Computed values

When RuTe2 (Pa-3) is measured, the highest zone-centre phonon is 247 cm⁻¹ (single crystal, 80 K, far-infrared reflectance peak). PET-OMat-S (machine-learned potential) gives cubic RuTe2 (remark: without LO-TO splitting) a highest zone-center phonon frequency of 219 cm-1.

DFT-PBEsol predicts that hexagonal MoRuSi in P-62m, #189 (remark: without LO-TO splitting) has a highest zone-center phonon frequency of 458 cm-1.

PET-OMAD-S (machine-learned potential) predicts that alpha′-Ag3In in Pm-3m (+0.8% biaxial strain in the (111) plane) (remark: without LO-TO splitting) has a highest zone-center phonon frequency of 156 cm-1.

AM05 gives α-rhombohedral B (remark: without LO-TO splitting) a highest zone-center phonon frequency of 1185 cm-1.

SevenNet-l3i5 (machine-learned potential) predicts that trigonal NaGaOS in P3m1, #156 (remark: without LO-TO splitting) has a highest zone-center phonon frequency of 421 cm-1.

DFT-PBE gives tetragonal Sn2SSe in P4/mmm, #123 (-1.6% [100] uniaxial strain) (remark: without LO-TO splitting) a highest zone-center phonon frequency of 91 cm-1.

DFT-PBEsol gives D022 NbAl3 in I4/mmm, #139 (under +1.5% shear between [110] and [001]) (remark: without LO-TO splitting) a highest zone-center phonon frequency of 360 cm-1.

DFT-PBEsol gives fluorite-type HgF2 (pressure: 2.5 GPa) (remark: without LO-TO splitting) a highest zone-center phonon frequency of 250 cm-1.